At the r²SCAN+rVV10 level, Li2BeF4 (No. 62) shows a compression modulus of 60 GPa.
According to DFT (r2SCAN), TiNbMn2 (Fm-3m) has an enthalpy of formation of -0.07 eV atom⁻¹.
According to DFT (r2SCAN), the (100) surface of LiBa3Sc2GaAs2O5 (I-4m2) has a WF of 2.86 eV.
At the hybrid DFT (HSE06) level, cubic antiperovskite Mg3AsN shows a calculated electronic band gap of 2.31 eV.
At the HSE06+D3 level, YSbSe4 (Pmn21) shows an atomic volume of 25.5 Å³ per atom.
According to DFT (r2SCAN), Ta17CrC9 (P3m1) has a magnetic moment per atom of 0.00 μB/atom.
At the hybrid DFT (HSE06) level, B2S3 (Cm) shows a calculated direct gap E_g^dir of 3.50 eV.
According to DFT (r2SCAN), LuGa3O6 (No. 41) has a magnetic moment per atom of 0.00 μB/atom.
According to r²SCAN+U+rVV10, Bi2FeO5 (No. 129) (remark: the magnetic order is undecided) has a largest atom-resolved magnetic moment of 3.61 Bohr magnetons, a saturation magnetization of 0.00 T, a magnitude of the spin polarization at the Fermi level of 0.00 % and a min(E_non-FM) − E_FM of -2 meV per magnetic atom.
According to hybrid DFT (HSE06), AgInS2 (No. 227) has a calculated electronic band gap of 0.79 eV. In experiments on AgInS2 (phase not stated), the band gap is 1.87 eV (approximate).
According to DFT (r2SCAN), CuMgAuO2 (No. 25) (remark: the magnetic order is undecided) has a magnetic moment per atom of 0.01 μB/atom.
According to DFT (r2SCAN), perovskite LaNiO3 (No. 167) has a compression modulus of 187 GPa. Experiment gives it a bulk modulus of 188 GPa (powder, room-temperature measurement).
According to r²SCAN+U, NiZr2O5 (No. 2) has a mass per unit volume of 5.95 g/cm³ and an energy relative to competing phases of 43 meV per atom.
According to DFT-PBEsol, YNb3C3 (P1) has a mass per unit volume of 7.05 g/cm³ and a density of states at the Fermi level of 0.30 per eV per atom.
At the r²SCAN+rVV10 level, CrNbRuSe6 (P1) shows an enthalpy of formation of -0.70 eV atom⁻¹.
At the r²SCAN+U, by a search for non-collinear orders level, Fe4Mo2O9 (P-1) shows a total magnetic moment allowing for noncollinear order of 0.00 μB per formula unit.
At the hybrid DFT (HSE06) level, Al4Si13O32 (No. 1) shows a calculated direct gap E_g^dir of 6.71 eV.
According to hybrid DFT (HSE06), GaAl3O6 (P-1) has a magnetic moment per atom of 0.00 μB/atom.
At the r²SCAN+U+rVV10 level, Ca3Cu8O11 (No. 10) shows a largest atom-resolved magnetic moment of 0.63 Bohr magnetons and a saturation magnetization of 0.00 T.
At the DFT (r2SCAN) level, Cu2ZnMn(AsO4)2 (No. 12) shows an enthalpy of formation of -1.28 eV atom⁻¹.
At the DFT (r2SCAN) level, Pr4RuPt7 (R-3m) shows a mass per unit volume of 14.40 g/cm³, an energy relative to competing phases of 43 meV per atom and a density of states at the Fermi level of 0.66 per eV per atom.
At the DFT (r2SCAN) level, Pt3C (P-1) shows an atomic volume of 13.7 Å³ per atom.
At the r²SCAN+rVV10 level, PdScAlTe5 (No. 156) shows an enthalpy of formation of -0.72 eV atom⁻¹.
At the r²SCAN+D4 level, W3Te2S12 (No. 1) shows an atomic volume of 24.7 Å³ per atom.